DFT results

r²SCAN+rVV10 predicts that triclinic C40H28O2P2 (space group #2) has an effective mass m_n* for electrons 2° away from the a axis of 3.8 m₀, an effective electron mass at 21° to the [1−1−1] direction of 18 m₀ and an effective electron mass at 13° to the [01−1] direction of 40 m₀.
r²SCAN predicts that rhombohedral LiBa3SbO6 (space group #167) has an electron eff. mass (ab plane) of 0.57 m₀ and an electron effective mass along the c axis of 0.37 m₀.
r²SCAN+rVV10 predicts that AgH3F6 (space group P-1) has an effective electron mass at 2° to the [110] direction of 1.6 m₀, an effective electron mass at 10° to the [1−10] direction of 5.0 m₀ and an effective electron mass at 2° to the ab-plane normal of 41 m₀.
r²SCAN+rVV10 predicts that orthorhombic Cs2BeTe2 (cesium beryllium telluride) (space group #72) has an electron effective mass along the c axis of 0.57 m₀, an electron effective mass along the b axis of 0.74 m₀ and an electron effective mass along [100] of 0.84 m₀.
r²SCAN+rVV10 gives Ag2HgCl4 (space group I-42m) an electron eff. mass (ab plane) of 0.35 m₀ and an electron effective mass along the c axis of 0.41 m₀.
r²SCAN predicts that triclinic Y8Cu7MgO20 (yttrium copper magnesium oxide) (space group #1) has an electron effective mass along [100] of 13 m₀.
r²SCAN gives CaMgB14 (space group Imma) an electron effective mass along the b axis of 0.29 m₀, an electron effective mass along the c axis of 0.32 m₀ and an electron effective mass along [100] of 0.45 m₀.
r²SCAN+rVV10 gives CsYGeBr6 (space group P312) an electron eff. mass (ab plane) of 2.0 m₀ and an electron effective mass along the c axis of 3.1 m₀.
r²SCAN predicts that orthorhombic LiMoO2(AsO4) (space group #33) has an electron effective mass along the c axis of 4.5 m₀, an electron effective mass along the b axis of 6.0 m₀ and an electron effective mass along [100] of 13 m₀.
r²SCAN gives orthorhombic CaIn2S4 (calcium indium sulfide) (space group #63) an electron effective mass along the c axis of 0.19 m₀, an electron effective mass along [100] of 0.36 m₀ and an electron effective mass along the b axis of 1.6 m₀.
r²SCAN+rVV10 predicts that orthorhombic BiCuTe2 (bismuth copper telluride) (space group #62) has an electron effective mass along [100] of 0.23 m₀, an electron effective mass along the c axis of 0.43 m₀ and an electron effective mass along the b axis of 0.47 m₀.
r²SCAN gives orthorhombic Sc3O4I (space group #63) an electron effective mass along [100] of 1.0 m₀, an electron effective mass along the c axis of 1.7 m₀ and an electron effective mass along the b axis of 9.8 m₀.
r²SCAN+rVV10 predicts that monoclinic KNaAgSb (potassium sodium silver antimonide) (space group #11) has an electron effective mass along the b axis of 0.16 m₀, an electron m* at 5° relative to the c axis of 0.64 m₀ and an electron eff. mass (5° off the (100) normal) of 0.94 m₀.
r²SCAN predicts that monoclinic Na2SrThO4 (sodium strontium thorium oxide) (space group #10) has an electron effective mass along the b axis of 0.46 m₀, an effective electron mass at 18° to the ab-plane normal of 0.49 m₀ and an effective mass m_n* for electrons 18° away from the a axis of 0.55 m₀.
r²SCAN predicts that TlCu(SO4)2 (space group P-3) has an electron eff. mass (ab plane) of 7.1 m₀ and an electron effective mass along the c axis of 7.6 m₀.
r²SCAN+U predicts that trigonal Mg2Ni2Ta2O9 (magnesium nickel tantalum oxide) (space group #165) has an electron eff. mass (ab plane) of 14 m₀ and an electron effective mass along the c axis of 4.0 m₀.
r²SCAN+rVV10 gives hexagonal C6H9N3S3 (space group #176) an electron eff. mass (ab plane) of 1.9 m₀ and an electron effective mass along the c axis of 3.0 m₀.
r²SCAN+rVV10 gives monoclinic C8H6Br2O2 (space group #14) an electron effective mass along the b axis of 1.5 m₀, an effective mass m_n* for electrons 13° away from the a axis of 1.5 m₀ and an effective electron mass at 13° to the ab-plane normal of 4.5 m₀.
r²SCAN gives trigonal Cs2PtHgH6 (cesium platinum mercury hydride) (space group #164) an electron eff. mass (ab plane) of 0.93 m₀ and an electron effective mass along the c axis of 1.0 m₀.
r²SCAN+rVV10 gives monoclinic C6H11N3 (space group #15) an electron effective mass along the c axis of 2.7 m₀, an electron effective mass along the b axis of 5.8 m₀ and an effective electron mass along a* of 20 m₀.
r²SCAN+rVV10 gives trigonal LuAgP2S6 (space group #163) an electron eff. mass (ab plane) of 1.1 m₀ and an electron effective mass along the c axis of 14 m₀.
r²SCAN gives tetragonal CaTi4O9 (calcium titanium oxide) (space group #85) an electron eff. mass (ab plane) of 0.93 m₀.
r²SCAN+rVV10 predicts that rhombohedral Rb4EuI6 (rubidium europium iodide) (space group #167) has an electron eff. mass (ab plane) of 0.41 m₀ and an electron effective mass along the c axis of 0.30 m₀.
r²SCAN gives triclinic K8ThMo6O24 (potassium thorium molybdenum oxide) (space group #2) an effective mass m_n* for electrons 11° away from the a axis of 17 m₀ and a conduction-band effective mass 20° off the ac-plane normal of 33 m₀.
r²SCAN+rVV10 gives monoclinic RbLaSiSe4 (space group #4) an electron effective mass along the b axis of 0.73 m₀, an electron effective mass along [100] of 1.2 m₀ and an effective mass of electrons along the ab-plane normal of 8.5 m₀.
r²SCAN+rVV10 gives triclinic C26H20N2O8 (space group #2) an electron effective mass along [100] of 1.1 m₀ and an electron effective mass at 7° from the b axis of 10 m₀.
r²SCAN+U predicts that orthorhombic Ac3WO7 (actinium tungsten oxide) (space group #63) has an electron effective mass along the c axis of 0.78 m₀, an electron effective mass along the b axis of 1.5 m₀ and an electron effective mass along [100] of 2.6 m₀.
r²SCAN+rVV10 gives wurtzite InP (space group P63mc) an electron eff. mass (ab plane) of 0.098 m₀ and an electron effective mass along the c axis of 0.081 m₀. Experimentally, InP (P63mc) has an electron mass of 0.093 m_e (nanostructure, in the basal plane, magneto-photoluminescence up to 29 T) and an electron mass of 0.078 m_e (nanostructure, along c, magneto-photoluminescence up to 29 T).
r²SCAN+U+rVV10 gives triclinic CsSrFe2Br8 (cesium strontium iron bromide) (space group #2) an electron effective mass along [100] of 4.0 m₀.
r²SCAN gives NbAsO4 (space group P-1) an effective mass m_n* for electrons 19° away from the a axis of 1.2 m₀, an effective electron mass at 15° to the [110] direction of 1.5 m₀ and an effective electron mass at 4° to the ab-plane normal of 12 m₀.
r²SCAN predicts that Y2Ge2O7 (space group P-1) has an effective electron mass at 17° to the [1−10] direction of 0.47 m₀ and an electron mass transverse to that direction of 0.50 m₀.
r²SCAN gives monoclinic Rb2CeNpN4 (rubidium cerium neptunium nitride) (space group #10) an electron effective mass along the b axis of 4.8 m₀, an electron eff. mass (7° off the (100) normal) of 8.6 m₀ and an electron m* at 7° relative to the c axis of 23 m₀.